crystal  symmetry  system  functional  remark  result  measured
Li₂TiO₃  C2/m  C2/m configuration, 39% heteroatomic pairs  SevenNet-l3i5 (machine-learned potential)  -  highest zone-centre vibration of the computed cell 688.0 cm⁻¹; energy relative to the C2/c order 226.1 meV/atom  -
AlB₃N₄  P6̄m2  6 GPa  DFT-HSE06  -  calculated band gap 3.3 eV  -
NiCu₃  Cmmm  -  DFT-PBEsol  -  volume 11 Å³/atom  -
BaCaNb2O6  P4/mmm  at 10 GPa  DFT-r2SCAN  -  volume 13 Å³/atom  -
InGaO₃  Cm  -  DFT-r2SCAN  -  calculated smallest direct gap 1.743 eV  InGaO3 (β-Ga2O3 type, C2/m): band gap = 3.3 eV (approximate)
Ta2S5  I4/mmm  -  MACE-MPA-0 (machine-learned potential)  -  volume 35 Å³/atom  -
NbTi₂Ni₂Si₃  Pm  -  DFT-PBEsol  -  volume 14 Å³/atom  -
Zn₇S₅Se₂  I4̄m2  -  DFT-PBEsol  -  energy of formation -0.8 eV/atom  -
ScAgO₃  P6₃cm  2 GPa  TPSS  -  calculated band gap 0.0 eV  -
Cd₄Hg₂STe₅  P3m1  ε_[0001] = -2%, uniaxial  LAK  doubtful: the gap is so narrow that the bands may be crossed or inverted  calculated smallest direct gap 0.137 eV  -
GaAl3N4  P-43m  -  PBEsol+D3  -  volume 11 Å³/atom  -
CrTaSe4  -  sheet, -0.8% uniaxial strain along a shortest lattice vector  DFT-PBEsol  -  transverse strain in the plane 0.074 %  -
epsilon-Fe2N-type W₂C  -  (0001) plane strained biaxially by +3%  DFT-PBE  -  volume 13 Å³/atom  -
Na3PS2Se2  Cc  Cc order  DFT-PBEsol  -  density 2.990 g/cm³; mean distance to the nearest neighbour 2.390 Å  -
ScYAl₂O₆  P4/mmm  -  DFT-r2SCAN  doubtful: it includes the strain energy of another functional's geometry  energy of formation -3.4 eV/atom  -
β1-PdZn  -  ε_[100] = -2%, uniaxial  PW91  -  volume 14 Å³/atom  unstrained PdZn (P4/mmm): volume = 14.06 Å³/atom (diffraction)
Ir₄CoCu₄Al₇  Cmm2  (100) plane strained biaxially by -2.25%  MACE-MPA-0 (machine-learned potential)  -  energy relative to the unstrained cell 14.83 meV/atom; mean in-plane stress, positive in tension -8.020 GPa  -
LuTa₃O₉  P2₁/m  (100) plane strained biaxially by -2.25%  DFT-PBEsol  -  energy relative to the unstrained cell 12.69 meV/atom; mean in-plane stress, positive in tension -7.322 GPa  -
Ni₃Sn₂Bi₂  Cm  -  r²SCAN+rVV10  -  calculated band gap 0.0 eV  -
VW₂Ge₃Si₃  I4mm  -  DFT-r2SCAN  -  energy of formation -0.1 eV/atom  -
ScTaO₄  P4̄m2  -  SevenNet-l3i5 (machine-learned potential)  -  lowest optical phonon at the zone centre (negative if imaginary) -148.2 cm⁻¹  -
Ag2NiGeO4  Pmm2  -1% biaxial strain in the (001) plane  vdW-DF2  -  density of states within about 0.2 eV of the Fermi level 0.242 states/eV per atom; spin polarisation near the Fermi level 53.61 %; largest spin moment on one atom 0.784 μB  -
LaPd₅  P6/mmm  -  r²SCAN+rVV10  -  bulk modulus 147 GPa  -
HgMnS2  Cm  -2.4% biaxial strain in the (001) plane  DFT-PBE  -  net moment 0.0 μB/atom  -
ordered In₀.₇₅Ga₀.₂₅Te  -  two-dimensional structure, under an in-plane biaxial strain of +1.5%  DFT-PBE  -  ionization energy 5.4 eV  -
Au  -  -  DFT-PBE  doubtful  volume 18 Å³/atom  volume = 16.88 Å³/atom (293 K, diffraction)
Sr₂HfTiO₆  Pmm2  -  SevenNet-l3i5 (machine-learned potential)  without LO-TO splitting  top optical phonon 741 cm-1  -
HfSi₃O₈  P4̄m2  -  SevenNet-0 (machine-learned potential)  -  energy of formation -2.9 eV/atom  -
Ruddlesden–Popper Li₂SrNb₂O₇  I4/mmm  ε_[001] = +0.5%, uniaxial  SevenNet-l3i5 (machine-learned potential)  -  volume 12 Å³/atom  unstrained Li2SrNb2O7 (I4/mmm): volume = 11.76 Å³/atom (diffraction)
In₄GaP₃Sb₂  Cm  -  DFT-PBEsol  without LO-TO splitting  top optical phonon 330 cm-1  -
ScCo₃C  Pm3̄m  -  DFT-PBEsol  doubtful  density of states within about 0.2 eV of the Fermi level 0.384 states/eV per atom  -
Pb₃Si₅  Pmm2  -  DFT-r2SCAN  -  lattice constant a 4.059 Å; lattice constant b 4.242 Å; lattice constant c 12.48 Å; density 5.890 g/cm³; mean distance to the nearest neighbour 2.503 Å; shortest distance from Si to its first shell of neighbours 2.397 Å  -